DFT results

* Mn3P (Cmcm), (001) surface, 5.2 Å film: PBEsol+DMFT (remark: not the ground state) calculated band gap 0.00 eV; vs expt.: bulk Mn3P (I-4): band gap 0 eV (a metal, no gap)